First-principles data

crystal & symmetry & case & method & remark & result & measured \\
\hline
1T-NbSe2 & P-3m1 & -2.4% uniaxial strain along [1-100] & r2SCAN+D3(BJ) & - & volume 21.5 A^3/atom & unstrained NbSe2 (P-6m2): volume = 21.56 Å³/atom (diffraction) \\
Fr$_{2}$KGaCl$_{6}$ & #225 & - & PET-MAD-S 1.6 (machine-learned potential) & - & softest optical mode frequency at q = 0 (negative if unstable) 37.58 cm-1 & - \\
ScGe3O6H3 & R3m & - & PBEsol & - & calculated minimum direct energy gap 2.161 eV & - \\
CrPt$_{4}$Ni$_{3}$ & #139 & under uniaxial strain of -3.6% in the [001] direction & r2SCAN & - & net magnetization 0.81 μ_B/atom & - \\
BeCd5Te6 & P3m1 & - & LAK & doubtful: it includes the strain energy of another functional's geometry & formation enthalpy -0.50 eV/atom & - \\
V2Al5Fe & Cmmm & at 10 GPa & r2SCAN & - & net magnetization 0.63 μ_B/atom & - \\
cubic CaSiO3 perovskite & Pm-3m & at 3 GPa & N12 & - & volume 8.8 A^3/atom & CaSiO3 (P-1) at ambient pressure: volume = 12.56 Å³/atom (diffraction) \\
KrF$_{3}$ & #14 & - & GW (G0W0@PBEsol) & - & calculated E$_{gap}$ 6.29 eV & - \\
TaMnAl$_{2}$ & #123 & same cell size and shape as VMnAl$_{2}$ & PBEsol+DMFT & - & calculated E$_{gap}$ 0.00 eV & - \\
PuSi$_{2}$ & #191 & - & MACE-MPA-0 (machine-learned potential) & not the ground state & softest optical mode frequency at q = 0 (negative if unstable) 101.1 cm-1 & - \\
Sr$_{2}$ZrTiO$_{6}$ & #123 & - & AM05+U & doubtful & hole effective mass (harmonic mean over directions) 1.370 m0 & - \\
Ag$_{3}$Rh$_{3}$Ir$_{6}$Al$_{4}$ & #8 & - & MACE-MPA-0 (machine-learned potential) & - & softest optical mode frequency at q = 0 (negative if unstable) 59.99 cm-1 & - \\
NbW4Co5 & P4/mmm & - & r2SCAN+rVV10 & - & volume 13.1 A^3/atom & - \\
icosahedral boron arsenide (B$_{6}$As) & - & - & PBEsol & - & static dielectric constant κ 8.2 & - \\
TiWN$_{2}$ & #156 & under uniaxial strain of -0.8% in the [1-100] direction & MACE-MPA-0 (machine-learned potential) & doubtful: it relaxed to a cell whose proportions differ from the given one's by over 8% & E$_{strain}$ 0.186 meV per atom; stress along the uniaxial loading direction (positive for tension) -0.686 GPa & - \\
Co5Pd4Ni & P3m1 & +2% uniaxial strain along [1-100] & PET-OMat-S (machine-learned potential) & - & E$_{strain}$ 3.081 meV per atom; stress along the uniaxial loading direction (positive for tension) 3.826 GPa & - \\